Simulation summary

## WSeTe, 2D form
DFT-LDA results
calculated band gap: 1.50 eV

## Ni2Co5Fe9 (P4/mmm)
PET-OMat-S (machine-learned potential) results
remark: without LO-TO splitting
highest zone-center phonon frequency: 294 cm-1

## GaInCu2O4 (C2/m), uniaxial strain ε = +2% along [001]
r²SCANh+D4 results
calculated band gap: 1.58 eV

## Hf3SSe5 (P3m1), P = 2 GPa
PBE+D3(BJ) results
lowest optical phonon at the zone centre (negative if imaginary): 25.88 cm⁻¹

## WC-type NbN, uniaxial strain ε = -0.5% along [0001]
GGA-PBE results
remark: without LO-TO splitting
highest zone-center phonon frequency: 531 cm-1

## Fe2Sr2OS2F2 (I4/mmm), in the ferromagnetic phase
GGA-PBE results
volume: 16.5 Å³/atom
experimental value: Fe2Sr2OS2F2 (I4/mmm): volume 16.32 Å³/atom (293 K, diffraction)

## Hf4S7Se (P3m1)
MACE-MPA-0+D3(BJ) (machine-learned potential) results
volume: 21.9 Å³/atom

## InS, sheet, -2.4% uniaxial strain along a shortest lattice vector
AM05 results
energy relative to the unstrained cell: 4.656 meV/atom
uniaxial stress, positive in tension: -1.435 N/m

## Nb2HfPb3O9 (Cmmm), +2% isotropic strain within the (100) plane
DFT-LDA results
density of states within about 0.4 eV of the Fermi level: 0.310 states/eV per atom
energy relative to the unstrained cell: 7.256 meV/atom
mean in-plane stress, positive in tension: 4.564 GPa

## Ti2HfSr3O9 (P4/mmm), +1% isotropic strain within the (001) plane
GGA-PBE results
strain normal to the (001) plane: -0.509 %

## NbTa2VS8 (Pmmm)
DFT-LDA results
density of states within about 0.4 eV of the Fermi level: 0.586 states/eV per atom
spin polarisation near the Fermi level: 7.30 %
largest spin moment on one atom: 0.411 μB

## W2NbTa (C2/m), C2/m atomic arrangement with 67% mixed pairs
r²SCAN results
remark: doubtful: it includes the strain energy of another functional's geometry
energy relative to the P2/m order: -8.764 meV/atom

## FeNbSe4 (P-6m2), +1.2% biaxial strain in the (0001) plane
DFT-LDA results
density of states within about 0.2 eV of the Fermi level: 0.725 states/eV per atom
spin polarisation near the Fermi level: -16.86 %
largest spin moment on one atom: 1.574 μB

## Th2PO2I (P4mm)
MACE-MPA-0 (machine-learned potential) results
lowest optical phonon at the zone centre (negative if imaginary): 55.21 cm⁻¹

## Cu8NiPt3 (Pmmm), uniaxial strain ε = +0.75% along [100]
GGA-PBEsol results
longest distance from Cu to its first shell of neighbours: 2.608 Å
mean transverse strain: -0.306 %

## NiAs-type NiTe (P63/mmc)
GGA-PBE results
remark: doubtful: it includes the strain energy of another functional's geometry
formation energy: -0.18 eV/atom
experimental value: formation enthalpy -37.6 kJ/mol (NiAs type, 298 K)

## VPtS2Se2 (Pm)
PBE+D3(BJ) results
calculated band gap: 0.00 eV

## MoMnO4 (Cmmm), at 5 GPa
rSCAN results
net magnetic moment: 0.64 μB/atom

## Al3InO6 (Cm), -0.5% isotropic strain within the (001) plane
GGA-PBE results
lattice constant a: 12.34 Å
lattice constant b: 3.054 Å
lattice constant c: 5.879 Å
density: 4.484 g/cm³
mean distance to the nearest neighbour: 1.831 Å
shortest distance from O to its first shell of neighbours: 1.758 Å

## PdPt3Fe12 (I4/mmm)
MACE-MPA-0 (machine-learned potential) results
remark: without LO-TO splitting
highest zone-center phonon frequency: 222 cm-1

## BeBr2 (Ibam), uniaxial strain ε = -2.4% along [001]
PBE+D3(BJ) results
energy relative to the unstrained cell: 2.369 meV/atom
uniaxial stress, positive in tension: -1.123 GPa

## TaVC2 (R-3m)
r²SCAN results
calculated band gap: 0.00 eV

## Ni
AM05 results
net magnetic moment: 0.60 μB/atom
experimental value: saturation moment per atom 0.61 μB (fcc, 298 K)

## Ag2SrSi2 (I4/mmm)
revPBE results
volume: 21.2 Å³/atom
experimental value: volume 20.11 Å³/atom (diffraction)